Computed values

Compound & Symmetry & Case & Functional & Remark & Result & experimental value \\
\hline
M'-YTaO4 (010) & - & 16.3 Å thick layer & PBEsol & - & ionization energy 7.63 eV & - \\
TiMoCu2 (100) & Pmn21 & 6.6 Å thick layer & PBE & - & density of states within about 0.2 eV of the Fermi level 0.925 states/eV per atom & - \\
Ni2Cu3 & C2/m & - & PBEsol & - & lattice constant a 8.280 Å; lattice constant b 2.489 Å; lattice constant c 6.106 Å; density 9.339 g/cm³; mean distance to the nearest neighbour 2.459 Å; β of the conventional cell 119.5 ° & - \\
β-Ge3N4 (0001) & P63/m & 6.2 Å thick layer & PBEsol & - & ionization energy 6.29 eV & - \\
TaN & P63/mmc & - & PBE & - & density of states within about 0.2 eV of the Fermi level 0.234 states/eV per atom; mean Fermi velocity 5.388 10⁵ m/s & - \\
B1 TlCl & - & neutral vacant Cl site, supercell of 32 atoms, under thallium-rich conditions & r2SCAN & - & defect formation energy 1.18 eV & - \\
orthorhombic PtSi & Pnma & (001) surface, 11.9 Å film & PBE & - & density of states within about 0.2 eV of the Fermi level 0.299 states/eV per atom & - \\
α-SnSe & Pnma & 2D form, 1 ML & LDA & - & ionization energy 4.58 eV & SnSe (orthorhombic (GeS-type, Pnma)): ionisation energy 4.92 eV ((100) face, XPS secondary cut-off) \\
NbSSe & P-6m2 & Cl substitutional on Se, substituted fraction x = 1/8 & PET-OMat-S (machine-learned potential) & doubtful: it includes the strain energy of another functional's geometry & substitution energy -1.10 eV & - \\
Hf2NbN3 & Immm & (001) surface, 14.2 Å film & PBEsol & - & surface energy 2.98 J/m2 & - \\
B1 LaP & - & - & PBEsol & doubtful & density of states within about 0.2 eV of the Fermi level 0.117 states/eV per atom & - \\
YPb3 & Pm-3m & - & PBE & - & mean Fermi velocity 5.777 10⁵ m/s & - \\